tetragonal MgCdSi2As4 (I-4), cobalt interstitial defect
functional: the study of a defect in DD-RSH-CAM (with r²SCAN's lattice and size correction)
depth of the defect donor level below the conduction band edge (DD-RSH-CAM functional): 0.03 eV
depth of the deepest CTL from the closest band edge (DD-RSH-CAM functional): 0.79 eV

monoclinic TlSc11Al12N24(12-1) surface (Pm)
functional: r²SCAN
surface energy γ: 1.8 J/m^2

Li6Zr2O7 (C2/c)
functional: r²SCAN
self-trapped hole (STH) level above E_v: 2.36 eV
stabilisation energy of the self-trapped hole relative to the delocalised hole: 0.876 eV

monoclinic SmGaTe2 (P2_1/m)
functional: r²SCAN
bulk modulus B: 52 GPa

orthorhombic Ho6Cu2Al (Immm)
functional: r²SCAN
mass density: 8.45 g/cm3
energy above the convex hull of competing phases: 7 meV atom⁻¹
N(E_F): 0.68 per eV per atom

tetragonal TaPd12In3 (P4/mmm)
functional: r²SCAN
magnetization M: 0.0 μB per atom

La36Mo5TeO72 (P-1)
functional: r²SCAN
average volume per atom: 16 Å3/atom

Ti6ZnGa (P-6m2)
functional: r²SCAN
shear modulus: 53 GPa
Young's modulus E: 136 GPa

ScCuIn2 (Cmcm), (010) surface
functional: r²SCAN+rVV10
work function φ: 3.7 eV

CdSc2S4 (Fd-3m)
functional: r²SCAN
mass density: 3.52 g/cm3
energy above the convex hull of competing phases: -22 meV atom⁻¹
energy of cohesion: 4.80 eV/atom

CuAu-I-type platinum manganese
functional: r²SCAN
largest atomic magnetic moment: 4.05 μB
magnetization: 0.00 T
absolute value of the spin polarization at E_F: 0.00 %
energy change from FM to the most stable non-FM ordering: -182 meV per magnetic atom
measured: ordered moment 4.3 μB (for Mn, at room temperature)

tetragonal Ba3LaIn4 (P4/mmm)
functional: GGA-PBEsol
calculated energy band gap: 0.0 eV

monoclinic SrLa7Ti8Sb8O48 (C2)
functional: r²SCANh
ΔE_f: -2.8 eV/atom

chalcopyrite silver aluminum telluride
functional: an optimally tuned hybrid (PBE-based)
tuned SR EXX fraction: 34.7 %
spatial spread of the Wannier orbital on which the hybrid functional is tuned: 3.07 Å²

tetragonal Ti2CN (P4/mmm)
functional: GGA-PBEsol
magnetization M: 0.0 μB per atom

cubic ordered Ge0.25Si0.75Te (Pm-3m)
functional: r²SCAN+rVV10
elongation of the equilibrium morphology: 1
flatness of the Wulff construction: 1
weighted surface energy of the Wulff shape: 0.376 J/m^2
E_f of a 5 nm nanoparticle: 0.264 eV/atom
sphericity Ψ of the equilibrium particle shape: 0.95

ludwigite-type Ni2GaO2(BO3)
functional: r²SCAN+U
ΔE_f: -1.9 eV/atom

monoclinic CuPtS2 (C2/m)
functional: r²SCAN
calculated energy band gap: 0.1 eV

monoclinic FeO (iron(II) oxide) (C2/m)
functional: HSE
largest atomic magnetic moment: 3.39 μB
magnetization: 0.00 T
energy change from FM to the most stable non-FM ordering: -54 meV per magnetic atom
measured: FeO (Fm-3m): ordered moment 4.03 μB (for Fe, for the composition Fe₀.₉₉O, at 8 K, by neutron diffraction, on a powder)

triclinic ordered Ge0.1875Si0.8125 (P1), nickel substitutional on germanium
functional: r²SCAN, against HSE06's band edges
acceptor transition level relative to the valence band maximum: 0.64 eV
trap depth of the deepest defect level, relative to the nearest band edge: 0.46 eV

monoclinic Hf3C2O (C2/m), carbon interstitial
functional: r²SCAN
remark: with the framework broken
binding energy of a single interstitial C atom: -0.53 eV

monoclinic BaV4O9(100) surface (P2/c)
functional: r²SCAN+U
H2O adsorption energy at a metal or metalloid cation site: -0.91 eV
CO adsorption energy at a metal or metalloid cation site: -0.17 eV
E_ads(CO) − E_ads(H2O) on a metal or metalloid ion: 0.74 eV

monoclinic Sc3AsTe2 (C2/m)
functional: r²SCAN
surface energy γ of the lowest-energy face in its most stable termination: 0.50 J/m^2
Φ (lowest-energy face, lowest-energy termination): 3.42 eV

tau-manganese aluminum(101) surface
functional: r²SCAN
ΔE_F* (r2SCAN): -1.384 eV

BaPd5As2 (Immm), (110) surface
functional: RPBE
work function φ: 3.3 eV

tetragonal Pr2Pd2Ag (P4/mbm)
functional: r²SCAN
average volume per atom: 24 Å3/atom

cubic ordered Mg0.25Cd0.75S (P-43m)
functional: QSGW with the vertex
E_g (QSGW with vertex corrections): 3.27 eV
minimum direct band gap from QSGW with vertex corrections: 3.27 eV

orthorhombic NaGe3Te4 (Cmmm)
functional: r²SCAN+rVV10
magnetization M: 0.0 μB per atom

tetragonal BaSrTi2O6 (BST50) (P4/mmm)
functional: HSE
calculated direct band gap: 3.50 eV
measured: BaSrTi2O6 (alloy, Pm-3m): smallest direct gap 3.96 eV (film, optical transmittance)

Mn5Ga2Si (I4/mmm)
functional: r²SCAN
minimum anti-site pair energy: 0.19 eV

zinc-blende ZnS (F-43m)
functional: r²SCAN+rVV10
mass density: 4.18 g/cm3
energy above the convex hull of competing phases: -571 meV atom⁻¹
energy of cohesion: 3.34 eV/atom
measured: density 4.1 g/cm³ (sphalerite), cohesive energy 3.17 eV per atom (sphalerite)

monoclinic LiPH2Se2 (C2/m)
functional: r²SCAN+D4
bulk modulus B: 13 GPa